Q: What does DFT-r2SCAN give for SrBi2NiSe5 [P21/c]?
A: The formation energy is -0.78 eV per atom.

Task: estimate the DFT-r2SCAN result for rhombohedral YInW2N6 [R3, rhombohedral].
Answer: formation energy -0.67 eV per atom

Task: estimate the DFT-r2SCAN result for MnO3 [Pm-3m].
Answer: formation energy -0.80 eV per atom

Task: estimate the DFT-r2SCAN result for monoclinic Sc2Ta2N [C2/m, monoclinic].
Answer: formation energy -0.84 eV per atom

Q: What does DFT-r2SCAN give for orthorhombic CrGe2 [Pnma, orthorhombic]?
A: The formation energy is 0.13 eV per atom.

Q: What does DFT-r2SCAN give for monoclinic SrSnO [P21/m, monoclinic]?
A: The formation energy is -1.87 eV per atom.

Q: What does DFT-HSE06 give for orthorhombic CaCr2O4 [Pmma, orthorhombic]?
A: The formation energy is -2.60 eV per atom.
Experiment gives CaCr2O4 (Pnma) a formation enthalpy of -1830 kJ/mol (298 K, thermochemical tables).

Task: estimate the DFT-r2SCAN result for cubic TiNb3N4 [Pm-3m, cubic].
Answer: formation energy -1.31 eV per atom